{"formula": "hexagonal diamond Si", "sg": "P63/mmc", "case": "+1.5% biaxial strain in the (0001) plane", "observed": "unstrained Si (4-layer polytype, P63/mmc): highest zone-centre phonon 516 cm⁻¹ (powder, Raman at room temperature)", "xc": "PET-OMat-S (machine-learned potential)", "remark": "without LO-TO splitting", "highest zone-center phonon frequency [cm-1]": 489}
{"formula": "As4 Ga4 In1 P1", "sg": "No. 160", "xc": "r2SCAN", "density [g/cm³]": 5.152, "mean distance to the nearest neighbour [Å]": 2.458, "lattice constant a [Å]": 4.036, "lattice constant c [Å]": 49.66, "mean distance from the As site to its 4 nearest neighbours [Å]": 2.479}
{"formula": "Mn2 Mo1 O6", "sg": "No. 162", "xc": "PBEsol+U", "density of states within about 0.2 eV of the Fermi level [states/eV per atom]": 0.165, "spin polarisation near the Fermi level [%]": 100, "largest spin moment on one atom [μB]": 3.411}
{"formula": "LaAuS2", "sg": "P21/m", "case": "+2.4% uniaxial strain along [100]", "xc": "PET-OMat-S (machine-learned potential)", "remark": "doubtful", "volume [Å³/atom]": 32}